Al2CoCu (P4/mmm), +0.8% uniaxial strain along [110] by MACE-MPA-0 (machine-learned potential) (remark: without LO-TO splitting) -> highest-frequency Γ mode without LO–TO splitting 347 cm-1
CsCl-type LiAg, +2% uniaxial deformation along [110], cell otherwise fixed by PET-OMat-S (machine-learned potential) (remark: without LO-TO splitting) -> highest-frequency Γ mode without LO–TO splitting 309 cm-1
magnesium metagermanate (Cm) by rigid-ion Morse (force field) (remark: without LO-TO splitting) -> highest-frequency Γ mode without LO–TO splitting 917 cm-1; vs experiment: MgGeO3 (R-3): highest zone-centre phonon = 719 cm⁻¹ (powder, 293 K, Raman spectroscopy)
Ga2PAs (P3m1), biaxially strained by -2% in the (10-10) plane by GFN1-xTB (tight binding) (remark: without LO-TO splitting) -> highest-frequency Γ mode without LO–TO splitting 322 cm-1
titanium dioxide (P3_221) by GGA-PBE (remark: without LO-TO splitting) -> highest-frequency Γ mode without LO–TO splitting 953 cm-1; vs experiment: TiO2 (rutile, P42/mnm): highest zone-centre phonon = 826 cm⁻¹ (Raman)
Cu2InAlO4 (P-3m1), biaxially strained by -1% in the (10-10) plane by GGA-PBEsol (remark: without LO-TO splitting) -> highest-frequency Γ mode without LO–TO splitting 768 cm-1
In5P3Bi2 (I-4m2) by r²SCAN (remark: without LO-TO splitting) -> highest-frequency Γ mode without LO–TO splitting 294 cm-1
K4LiAlF8 (C2/m) by PET-MAD-S 1.6 (machine-learned potential) (remark: without LO-TO splitting) -> highest-frequency Γ mode without LO–TO splitting 669 cm-1